DFT results

CN$_{3}$Ta$_{2}$W$_{2}$ [Imm2], (100) facet, slab thickness = 4.4 Å | DFT (r2SCAN) | electron work function 4.29 eV
CMoNTa [P$\bar{6}$m2], (11$\bar{2}$0) facet, slab thickness = 9.0 Å | DFT (r2SCAN) | electron work function 3.45 eV
GeRu$_{2}$Si [P2$_{1}$], (100) facet, slab thickness = 4.8 Å | DFT-PBE | electron work function 4.54 eV
rocksalt CTa [Fm$\bar{3}$m], (001) facet, slab thickness = 13.4 Å | DFT-PBE | electron work function 3.62 eV; vs measured: work function 4.3 eV ((001) face, experiment quoted from Aizawa)